- ordered TiCoSi0.5Ge0.5 [Pmc2_1], 4 + 4 superlattice: PET-OMat-S (machine-learned potential) average volume per atom 13.5 Å3/atom
- As2BaCoRh [I-4m2]: DFT-r2SCAN average volume per atom 20.4 Å3/atom
- ordered Hf0.5Ti0.5In0.5Al0.5 [P4mm]: HSE12s+SOC average volume per atom 18.8 Å3/atom
- IrPtW2 [P2/m], 2 + 2 superlattice: DFT-r2SCAN average volume per atom 15.1 Å3/atom
- Ba3SSe2 [P-3m1]: DFT-HSE06 average volume per atom 35.2 Å3/atom
- IrPSi [Pmn2_1]: DFT-r2SCAN average volume per atom 15.2 Å3/atom
- Na2O3Si [Cmc2_1]: SOGGA average volume per atom 12.9 Å3/atom [expt.: volume = 12.58 Å³/atom (diffraction)]
- BiCd2CsRbSb [Pma2], 2 + 2 superlattice: PET-OMat-S (machine-learned potential) average volume per atom 38.2 Å3/atom
- NiCuSn4 [P4/mmm]: MACE-MPA-0 (machine-learned potential) average volume per atom 22.1 Å3/atom
- ordered ZnS0.5Te0.5 [I-42d]: PET-MAD-S 1.6 (machine-learned potential) average volume per atom 23.7 Å3/atom
- Ir10TaTi [Pmmm], 1 + 1 superlattice: SevenNet-0 (machine-learned potential) average volume per atom 14.8 Å3/atom
- BaBiCdH [P4/nmm]: r²SCAN+D4 average volume per atom 26.2 Å3/atom
- CsGdSe2 [R-3m]: MACE-MPA-0+D3(BJ) (machine-learned potential) average volume per atom 32.6 Å3/atom
- NTi: DFT-r2SCAN average volume per atom 9.5 Å3/atom [expt.: volume = 9.51 Å³/atom (diffraction)]
- Cu3FeS2Se2 [Cmm2], 1 + 1 superlattice: DFT-HSE06 average volume per atom 20.8 Å3/atom
- AuPdTi [Cmme], 2 + 2 superlattice: DFT-PBEsol average volume per atom 15.8 Å3/atom